pyrite-type MgO$_{2}$ | mBEEF | calculated VBM–CBM gap 5.1 eV; vs measured: MgO2 (Pa-3): optical gap 4.41 eV (nanostructure, UV-Vis absorption)
hexagonal N3 Ru1 Ta2 in P$\bar{6}$2m, (10$\bar{1}$0) surface, film 8.9 angstroms in thickness | HSE12 | calculated VBM–CBM gap 0.0 eV